Simulation summary

| Crystal | Symmetry | System | Method | Calculated electronic band gap [eV] | experiment |
|---|---|---|---|---|---|
| RuCo$_5$ | Amm2, no. 38 | - | PBEsol | 0.00 | - |
| BaCd4La | F-43m | - | PBE+D3(BJ) | 0.00 | - |
| CrPS4 | C2/m | spins ferromagnetic | r2SCAN | 1.14 | CrPS4 (C2/m): optical gap = 1.4 eV (optical absorption edge) |
| GeSiO$_4$ | P2$_1$/c, no. 14 | under uniaxial strain of +1% in the [001] direction | HSE06@PBE | 4.51 | - |